At the rev-vdW-DF2 level, Ti$_{2}$CF$_{2}$ MXene shows a theoretical energy gap of 0.0 eV. At the rVV10 level, ZrTi$_{2}$Sn$_{2}$S$_{10}$ (P3m1, trigonal) shows a theoretical largest eigenvalue gap in the neighborhood of the Fermi level of 0.359 eV and a theoretical energy gap between occupied and unoccupied states of 0.359 eV. According to DFT (r2SCAN), fcc nickel has a DOS within ~0.4 eV of E$_{F}$ of 1.214 states/eV per atom, an electron spin polarization in an energy window around E$_{F}$ of -76.41 % and a maximum spin magnetic moment on a single atom of 0.752 μB. Experiment gives it an ordered moment of 0.62 μB (for Ni, neutron scattering). At the mBEEF level, a two-dimensional structure of SrGe$_{2}$As$_{2}$ shows an electron affinity (EA) of 4.0 eV. According to DFT (PBEsol), the neutral ruthenium vacancy (V$_{Ru}$) (14-fold site) in Ru$_{2}$CoNi$_{2}$Al$_{3}$ (R3m, rhombohedral) (32-atom supercell) has a DOS within ~0.4 eV of E$_{F}$ of 0.774 states/eV per atom, an electron spin polarization in an energy window around E$_{F}$ of -36.48 %, a M$_{tot}$ per cell of 8.845 μB and a maximum spin magnetic moment on a single atom of 1.634 μB. According to hybrid DFT (HSE06), the neutral zinc vacancy (V$_{Zn}$) (site 1 of 2) in HfTiIr$_{2}$Co$_{2}$Zn$_{2}$ (P$\bar{4}$m2, tetragonal) (32-atom supercell) (remark: doubtful: the average over energy may be far from the value at the Fermi level itself, and can even change the other way) has a DOS within ~0.4 eV of E$_{F}$ of 0.251 states/eV per atom. At the hybrid DFT (HSE06) level, VNi$_{2}$Zn (P4/mmm, tetragonal) shows a theoretical energy gap of 0.0 eV. At the HISS level, the (100) facet of Mn$_{2}$Ga$_{5}$ (P4/mbm, tetragonal) (8.7 Å slab) shows a WF of 4.0 eV. At the MACE-MPA-0 (machine-learned potential) level, PtGaSi (P4/nmm, tetragonal) shows a formation enthalpy of -0.5 eV/atom. At the PET-OMat-S (machine-learned potential) level, a neutral nitrogen interstitial defect (N$_{i}$) in Ti$_{11}$Sb$_{5}$ (C2, monoclinic) (supercell of 32 atoms, under antimony-rich conditions) shows a formation enthalpy of -1.9 eV. At the DFT (r2SCAN) level, the (010) surface of CsMgInAs2 (C2/m) (6.6 Å film) shows an average nearest-neighbour interatomic distance of 2.796 Å, a film thickness (nucleus to nucleus) of 5.042 Å and a minimum nearest-neighbour distance of 2.517 Å. According to DFT (r2SCAN), Ag$_{2}$Cu$_{7}$Al$_{3}$ (Imm2, orthorhombic) has a formation enthalpy of -0.1 eV/atom. According to hybrid DFT (HSE06), ZrNi$_{2}$Si$_{6}$ (Immm, orthorhombic) has a DOS within ~0.4 eV of E$_{F}$ of 0.310 states/eV per atom. According to r²SCAN+rVV10, a sheet of N2SI2 (P21/c) (1 layer) has an electron affinity (EA) of 3.8 eV. At the rVV10 level, CaS2O6 (R3) shows an elastic stiffness coefficient c$_{33}$ of 20.66 GPa, an elastic stiffness coefficient c$_{44}$ of 1.93 GPa and a ν (Hill average) of 0.302. At the MACE-MPA-0 (machine-learned potential) level, a neutral nitrogen interstitial defect (N$_{i}$) in ordered Zr$_{0.8}$Ti$_{0.2}$C (R$\bar{3}$m, rhombohedral) (relative to the pure elements, supercell of 30 atoms) shows a formation enthalpy of 1.5 eV.